According to LAK, cubic Sr4S3O (space group No. 221) (remark: doubtful: it includes the strain energy of another functional's geometry) has a mixing energy relative to SrO and SrS in the Fm-3m structure of 162.6 meV atom⁻¹.
According to GFN1-xTB (tight binding), C (space group R-3m) (-1.5% biaxial strain in the (0001) plane) has a theoretical energy band gap of 0.00 eV. As measured, unstrained C (diamond, Fd-3m) has a band gap of 5.47 eV.
At the r2SCAN level, CuWMoAl (space group F-43m) shows a frequency of the lowest Γ-point optical mode (negative values denote imaginary frequencies) of 166.7 cm^-1, an electron-phonon coupling parameter of 0.360 and an electron mean free path at 300 K of 7.260 nm.
According to PBE, omega-phase Ti (pressure: 12 GPa) has a ⟨vF⟩ of 2.639 10⁵ m/s.
According to PET-MAD-S 1.6 (machine-learned potential), zincblende InP (space group No. 216) ((001)-plane biaxial strain: -0.5%) has a volume of 25.6 A^3/atom. In experiments on unstrained InP (F-43m), the volume is 25.27 Å³/atom (diffraction).
According to PBEsol, zincblende GaAs (space group No. 216) (-1.5% strain applied along the [110] axis) has a ρ_calc of 5.335 g/cc, a mean nearest-neighbor separation of 2.440 angstrom, a minimum distance from As to its nearest neighbors of 2.440 angstrom, a longest center-to-vertex distance in the As coordination polyhedron of 2.451 angstrom and a ⟨ε⊥⟩ of 0.310 %. When unstrained GaAs (zincblende, F-43m) is measured, the density is 5.32 g/cm³ (300 K).
According to r2SCAN, hexagonal ordered Si0.5Sn0.5 (space group No. 186) ((0001) biaxial strain, ε∥ = +2.25%, ε⊥ = 0) has an elastic strain energy of 13.31 meV atom⁻¹ and a mean biaxial stress (tension positive) of 3.321 GPa.
According to r2SCAN, hexagonal Al3Ag (space group No. 187) has a ρλ perpendicular to the c-axis of 8.060 10⁻¹⁶ Ω m² and a c-axis resistivity–mean free path product of 8.096 10⁻¹⁶ Ω m².
At the AM05 level, tetragonal Al3V (space group No. 139) (using the AgAl3 cell parameters) shows a ⟨vF⟩ of 1.994 10⁵ m/s.
At the PBEsol level, rhombohedral ordered AlSb0.5P0.5 (space group No. 166) shows a ρλ perpendicular to the c-axis of 9.934 10⁻¹⁶ Ω m² and a c-axis resistivity–mean free path product of 13.88 10⁻¹⁶ Ω m².
According to PET-OMAD-S (machine-learned potential), rocksalt CaS (space group No. 225) (pressure: 4 GPa) (remark: without LO-TO splitting) has a maximum zone-center phonon frequency (no LO-TO splitting) of 260 cm^-1. Experiment gives CaS (Fm-3m) at ambient pressure a highest zone-centre phonon of 229 cm⁻¹ (single crystal, infrared reflection).
At the PET-MAD-S 1.6 (machine-learned potential) level, niccolite (NiAs) shows a frequency of the lowest Γ-point optical mode (negative values denote imaginary frequencies) of 113.6 cm^-1.
At the PBEsol level, hexagonal BeMg3 (space group No. 194) shows an electronic density of states near the Fermi level (within about 0.4 eV) of 0.323 states/eV per atom, an isotropic shear modulus μ (Hill approximation) of 25.54 GPa, a Hill-averaged Young's modulus of 65.17 GPa, an elastic modulus C11 of 81.20 GPa, an elastic modulus C12 of 32.39 GPa and an elastic modulus C13 of 27.88 GPa.
At the PET-OMAD-S (machine-learned potential) level, cubic MgBa3S4 (space group No. 221) shows a bulk elastic modulus of 48 GPa.
At the PBEsol level, rocksalt NbC (space group No. 225) (pressure: 1.5 GPa) shows an a-axis lattice constant of 4.443 angstrom, a ρ_calc of 7.945 g/cc, a mean nearest-neighbor separation of 2.222 angstrom, a minimum distance from C to its nearest neighbors of 2.222 angstrom, a longest center-to-vertex distance in the C coordination polyhedron of 2.222 angstrom and a ΔV/V0 of -0.463 %. Experimentally, NbC (B1 (NaCl), Fm-3m) at ambient pressure has a density of 7.79 g/cm³. Experimentally, NbC (cubic, Fm-3m) at ambient pressure has a = 4.462 Å (X-ray diffraction).
At the PBEsol level, cubic NiHfGe (space group No. 216) shows an elastic modulus C44 of 93.78 GPa, a polycrystalline Poisson's ratio ν (Hill average) of 0.260, a vL (polycrystal) of 5.135 km s⁻¹, an isotropic aggregate VS of 2.923 km s⁻¹ and a Debye temperature from elastic constants of 382.9 K.